DFT results

We ran PBEsol on GeZrO₄ (Cmmm, no. 65) and found that its ρ is 5.663 g cm⁻³, its nearest-neighbor distance averaged over all atoms is 1.942 Å, its unit-cell edge length a is 6.537 Å, its cell length b is 6.679 Å, its unit cell dimension c is 3.060 Å and its average of the 6 shortest interatomic distances from the Ge site is 1.937 Å. When alpha-molybdenum diboride (P6/mmm, no. 191) is calculated with PET-OMat-S (machine-learned potential), the volume is 9 Å3/atom. When MoB2 (P6/mmm) is measured, the volume is 8.14 Å³/atom (diffraction). We ran PBEsol on In2GaAlSbAs3 (Pmm2) (+2% uniaxial strain along [010], other dimensions held) and found that its nearest-neighbor distance averaged over all atoms is 2.561 Å, its shortest center-to-vertex distance in the Sb coordination polyhedron is 2.622 Å and its maximum first-shell Sb–neighbour separation r_max is 2.789 Å. When KNiP₃O₉ (R3, no. 146) is calculated with PBE, the unit-cell edge length a is 10.20 Å, the unit cell dimension c is 7.085 Å, the ρ is 2.611 g cm⁻³, the nearest-neighbor distance averaged over all atoms is 1.659 Å, the shortest center-to-vertex distance in the P coordination polyhedron is 1.501 Å and the maximum first-shell P–neighbour separation r_max is 1.636 Å. Measurements on it find a = 10.09, c = 6.975 Å. We ran r²SCAN+rVV10 on Sb3AsSe3 (R3m) (+1.2% uniaxial strain along [1-100]) and found that its E(ε) − E(0) is 0.268 meV per atom and its uniaxial stress σ (positive in tension) is 0.248 GPa. We ran WC on ordered HgSe₀.₅Te₀.₅ (P4̄m2, no. 115) (shear strain of +5.4% between the [110] and [001] directions) and found that its E(ε) − E(0) is 5.180 meV per atom and its shear stress σs is 0.987 GPa. We ran PBEsol on TaW₃Si₈ (Pmmm, no. 47) and found that its formation enthalpy is -0.5 eV/atom. When Ni₃Sn₂Bi₂ (Cm, no. 8) ((010) biaxial strain, ε∥ = -3%, ε⊥ = 0) is calculated with LDA (remark: doubtful: the k-mesh, or the interpolation on it, may be too coarse), the DOS within ~0.2 eV of EF is 0.392 states/eV per atom. We ran GW (G0W0 from PBE) on Ca₃PSb (Pmm2, no. 25) ((010) biaxial strain, ε∥ = -2.25%, ε⊥ = 0) and found that its theoretical Eg^dir is 0.864 eV. We ran SevenNet-l3i5+D3(BJ) (machine-learned potential) on Sr₂HfTiO₆ (Pmm2, no. 25) and found that its lowest optical-branch frequency at the BZ center (negative for an imaginary mode) is -132.7 cm^-1. When calcium bromide chloride (CaBrCl) (P2/m, no. 10) (biaxial ε∥ = -2.4%, (001) plane) is calculated with PBE+D3(BJ) (remark: doubtful), the hole effective mass mh* harmonically averaged over directions is 1.335 m_0. When HfZrTi₂O₈ (C222, no. 21) (biaxial ε∥ = -1%, (100) plane) is calculated with GLLB-SC (remark: doubtful), the effective mass of electrons is 1.04 m_0. We ran PBE on LaZnPO (P4/nmm, no. 129) (biaxial ε∥ = -0.5%, (100) plane) and found that its unit cell dimension c is 8.907 Å, its ρ is 5.740 g cm⁻³, its nearest-neighbor distance averaged over all atoms is 2.428 Å, its shortest center-to-vertex distance in the O coordination polyhedron is 2.367 Å, its maximum first-shell O–neighbour separation r_max is 2.376 Å and its lattice strain Δd/d0 of the (100) planes is 0.244 %. When unstrained LaZnPO (P4/nmm) is measured, a = 4.04, c = 8.908 Å (powder). We ran MACE-MPA-0 (machine-learned potential) on TiNb₂N₃ (Immm, no. 71) (+2% axial strain in the [001] direction) and found that its volume is 11 Å3/atom. When Y₂In₃BN₆ (Cm, no. 8) is calculated with PET-OMat-S (machine-learned potential) (remark: without LO-TO splitting), the highest optical phonon frequency at Γ is 1168 cm^-1. We ran WC on SnSi₃C₂Ge₂ (P3m1, no. 156) and found that its DOS within ~0.2 eV of EF is 0.205 states/eV per atom. When MgHgZn₂O₄ (Ima2, no. 46) is calculated with PBEsol (remark: doubtful: the gap is so narrow that the bands may be inverted), the hole effective mass mh* harmonically averaged over directions is 0.277 m_0. We ran PBEsol on MnFePt₂ (Pmmm, no. 47) and found that its theoretical Eg is 0.0 eV. When Pt₂Pb₇Sn (Cm, no. 8) (biaxial ε∥ = +1%, (001) plane) is calculated with PBEsol, the unit-cell edge length a is 9.502 Å, the cell length b is 9.486 Å, the unit cell dimension c is 5.916 Å, the ρ is 12.20 g cm⁻³, the nearest-neighbor distance averaged over all atoms is 2.871 Å and the shortest center-to-vertex distance in the Pt coordination polyhedron is 2.755 Å. We ran PBEsol on CoTi (Pm-3m) (on the lattice of CoAl) (remark: without LO-TO splitting) and found that its highest optical phonon frequency at Γ is 285 cm^-1. When zinc-blende AlAs (F-43m) (-2% biaxial strain in the (001) plane) is calculated with PBE, the lowest optical-branch frequency at the BZ center (negative for an imaginary mode) is 353.4 cm^-1. We ran PBE on TiGeO4 (Cmmm) (+2% biaxial strain in the (100) plane) and found that its volume is 11 Å3/atom. We ran r2SCAN on Zr₃C₂ (P6₃/mmc, no. 194) and found that its formation enthalpy is -0.9 eV/atom. We ran r2SCAN on SrPb₃ (Pm3̄m, no. 221) and found that its DOS within ~0.2 eV of EF is 0.341 states/eV per atom.